First-principles data

* Co3Ag4Cu (space group #10): r2SCAN meta-GGA theoretical band gap 0.0 eV
* Ca2BiTaO6 (space group #38): r2SCAN meta-GGA density ρ 4.442 g/cc, mean nearest-neighbour distance 2.008 Å, cell length a 7.444 Å, length of lattice vector b 5.979 Å, c-axis length 9.510 Å, average distance from the Ca site to its 11 nearest neighbors 3.121 Å
* CoNi7B4 (space group #38): r2SCAN meta-GGA average DOS within approximately ±0.4 eV of the Fermi level 0.623 states/eV per atom, spin polarization around the Fermi energy -11.36 %, maximum site-projected spin moment 1.221 Bohr magnetons
* CCl3F3Pb (space group C2/m): BEEF-vdW (remark: doubtful: it includes the strain energy of another functional's geometry) E_form -1.1 eV per atom
* TaPtCu2 (space group #59): r2SCAN meta-GGA volume per atom 14 Å^3/atom
* B2ClBr5 (space group #6): r2SCAN+D3(BJ) (remark: doubtful) directional harmonic mean hole mass ⟨1/mh*⟩⁻¹ 2.309 mₑ
* epsilon-Ti2N (space group #136), biaxial ε∥ = -1.2%, (110) plane: r2SCAN meta-GGA volume per atom 12 Å^3/atom; vs measured: unstrained Ti2N (P42/mnm): volume = 12.37 Å³/atom (diffraction)
* SrMgAuSi2 (space group #119): DFT (PBEsol) average DOS within approximately ±0.2 eV of the Fermi level 0.238 states/eV per atom, Voigt–Reuss–Hill shear modulus 51.36 GPa, Young's modulus (Voigt–Reuss–Hill average) 125.7 GPa, elastic constant C11 134.7 GPa, elastic constant C12 36.56 GPa, elastic constant C13 47.60 GPa
* GaPO4 (space group #12), at the lattice parameters of GaVO4: HSE06 hybrid DFT theoretical band gap 2.7 eV; vs measured: unstrained GaPO4 (P3121): band gap = 7.1 eV
* Al3Ga4N4As3 (space group #44): r2SCAN meta-GGA density ρ 4.938 g/cc, mean nearest-neighbour distance 2.116 Å, cell length a 3.542 Å, length of lattice vector b 3.548 Å, c-axis length 34.28 Å, average distance from the As site to its 4 nearest neighbors 2.357 Å
* AgCuIn2S4 (space group #121), +2.25% shear, axes [001] and [110]: HSE06 hybrid DFT theoretical minimum direct band gap 1.210 eV, median optical excitation energy 6.517 eV, energy relative to the unstrained structure 1.043 meV per atom, shear component of the stress tensor 0.681 GPa
* CdZnS2 (space group #115), biaxial ε∥ = +0.8%, (110) plane: Stillinger-Weber (force field) volume per atom 22 Å^3/atom
* Kr (space group #194): DD-r2SCANH strong-absorption edge at α = 10 × 10⁴ cm⁻¹ 12.38 eV, R at 589 nm 2.317 %, refractive index at 589 nm 1.359, Im(ñ) at 589 nm 0.000, refractive index at 193 nm 1.402, Im(ñ) at 193 nm 0.000; vs measured: Kr (solid, Fm-3m): refractive index = 1.367 (at 589 nm, 67 K)
* MoW3Se7Te (space group #156): r2SCAN+D3(BJ) elastic constant C33 52.30 GPa, elastic constant C44 17.16 GPa, VRH Poisson's ratio 0.206
* C26H8F4N4S2 (space group #14), at 1.5 gigapascals: r2SCAN meta-GGA (remark: doubtful) electron effective mass 1.69 mₑ
* Co2Pt2NiAl5 (space group #38), ε = +2.4% along [010], all other strain components zero: r2SCAN meta-GGA average DOS within approximately ±0.2 eV of the Fermi level 0.404 states/eV per atom, spin polarization around the Fermi energy -14.39 %
* C7H7IN2S (space group P-1), at 2 GPa: r2SCAN+D3(BJ) theoretical minimum direct band gap 3.173 eV
* Si6H12N3OP (space group #160): DFT-LDA theoretical band gap 2.5 eV
* MgSc2Co (space group #123): r2SCAN meta-GGA bulk elastic modulus 65 GPa
* L10 PtFe: EAM (force field) (remark: not the ground state) volume per atom 13 Å^3/atom; vs measured: volume = 13.70 Å³/atom (diffraction)
* rock-salt YN (space group Fm-3m), -0.5% biaxial strain in the (111) plane: RS-DDH theoretical band gap 0.8 eV; vs measured: unstrained YN (Fm-3m): band gap = 1.5 eV
* Y4PdCu2Zn (space group #166): HISS+SOC theoretical band gap 0.0 eV
* beta-Si3N4 (space group P63/m), -2.4% uniaxial strain along [0001]: r2SCAN+rVV10 energy relative to the unstrained structure 10.34 meV per atom, stress along the uniaxial loading direction (positive for tension) -13.52 GPa
* MgY2Cu2 (space group P4/mbm): r2SCAN-L (remark: doubtful: it includes the strain energy of another functional's geometry) E_form -0.2 eV per atom